First-principles data

crystal & symmetry & system & experiment & functional & theoretical band gap [eV] \\
\hline
CoNiPb$_2$Zr$_2$ & P$\bar{4}$m2 & - & - & optB88-vdW & 0.00 \\
CaWO4 & I41/a & - & - & GW (G0W0@r²SCAN) & 6.33 \\
hexagonal boron nitride & - & - & band gap 6.4 eV (hexagonal, approximate) & GW (G0W0@PBE) & 5.09 \\
beta-tin monosulfide & - & +3% biaxial strain in the (001) plane & unstrained SnS (alpha-SnS, orthorhombic Pnma): band gap 1.05 eV & HSE12s & 0.66 \\
C$_5$H$_5$Br$_2$N & Pca2$_1$ & at 6 GPa & - & GW (G0W0@r²SCAN) & 4.20 \\
Al$_5$CuTi$_4$ & P4/mmm & +0.75% shear strain between [001] and [110] & - & GGA-PBEsol & 0.00 \\
Ba$_4$Cl$_{10}$Sn & I4/m & - & - & HSE & 5.06 \\
MgInSnSb & P4mm & +1.5% uniaxial strain along [001], other dimensions held & - & HSE & 0.00 \\
ordered Hf$_{0.5}$Zr$_{0.25}$Ti$_{0.25}$O$_2$ & P$\bar{4}$2m & - & - & PBE0 & 5.80 \\
Al$_3$B$_3$Ga$_2$N$_8$ & P$\bar{6}$m2 & - & - & HSE06+D3(BJ) & 2.40 \\
ordered In$_{0.8}$Ga$_{0.2}$N & I4/m & +1.6% uniaxial strain along [100], other dimensions held & In0.8Ga0.2N (alloy, P63mc): band gap 0.98 eV (film, 10 K, photoluminescence) & HSE & 1.09 \\
BeCaP$_2$Se$_3$Te$_3$ & P1 & - & - & HSE06+D3 & 1.64 \\